DFT results

According to vdW-DF-C09, Ag1 As1 Ba1 (P63/mmc) has a computed band-gap energy of 0.00 eV. At the PBE level, Ag2 Nb1 Zr1 (Amm2) (in the ZrNbCu2 lattice) shows a computed band-gap energy of 0.00 eV. At the PBEsol level, Fe3 N1 Ni1 (Pm-3m) (3 GPa) shows a N(EF) of 1.361 states/eV per atom, an electron spin polarization in an energy window around EF of -39.21 % and a largest atomic spin magnetic moment of 1.910 μB. At the SevenNet-l3i5 (machine-learned potential) level, Al5 As3 P1 Sb1 (R3m) (remark: without LO-TO splitting) shows a highest-frequency Γ mode without LO–TO splitting of 389 cm^-1. At the LDA level, Ir1 Pd2 Pt1 Si4 (Pm) (remark: doubtful: it includes the strain energy of another functional's geometry) shows an E_f of -0.69 eV atom⁻¹. According to PBE, PbCaTi2O6 (P4/mmm) (at 4.5 GPa) has a computed minimum direct band gap of 2.112 eV. At the PBE+U level, NaFeW2O8 (P2/c) shows an E_f of -2.13 eV atom⁻¹. At the PET-MAD-S 1.6 (machine-learned potential) level, Cs1 Cu1 O2 (Cmcm) (+1.5% (001) biaxial strain) shows a strain energy of 2.091 meV atom⁻¹ and an average in-plane stress (tensile positive) of 1.013 GPa. At the PW91 level, Hf1 Ir2 Ni1 Si4 (Pm) (remark: doubtful: it includes the strain energy of another functional's geometry) shows an E_f of -0.40 eV atom⁻¹. At the rev-vdW-DF2 level, Cd1 Ge1 Sb2 Se5 (P3m1) (-1% (0001) biaxial strain) shows a strain component in the direction normal to (0001) of 1.056 %. According to LDA, AuGaC2O6 (R-3) (remark: doubtful) has a directional harmonic mean hole mass ⟨1/mh*⟩⁻¹ of 2.452 m_0. According to LDA (VWN)+U, Cd1 Ni1 O2 (R-3m) (+2.4% (0001) biaxial strain) has a largest atomic spin magnetic moment of 1.759 μB. According to GW (G₀W₀@PBE), ordered CdS0.5Se0.5 (P3m1) has a computed minimum direct band gap of 1.524 eV. According to LDA, Al1 Gd1 O3 (P3m1) has a computed band-gap energy of 2.45 eV. In the lab, Al1 Gd1 O3 (Pnma) shows an optical gap of 7.08 eV (host exciton energy). At the PET-MAD-S 1.6 (machine-learned potential) level, CaF2-type NiSi2 ((001)-plane biaxial strain: +2%, cell clamped out of plane) shows a strain energy of 10.99 meV atom⁻¹ and an average in-plane stress (tensile positive) of 6.090 GPa. According to PBE+U, wurtzite ZnO (P63mc) (+2% uniaxial strain along [1-100], other dimensions held) has a conduction-band effective mass of 0.20 m_0. Measurements on unstrained ZnO (P63mc) find an electron mass of 0.27 m_e (mean value).